Computed values

Calculations on hcp cobalt (P6$_3$/mmc) with HSE06+D3 yield a volume of 11.3 Å³ per atom. In the lab, it shows a volume of 11.08 Å³/atom (diffraction).

With PET-OMat, harmonic, on a structure that the potential relaxed and DFT didn't, we obtain for wurtzite cadmium selenide (remark: without LO-TO splitting) a top optical phonon of 174 cm⁻¹.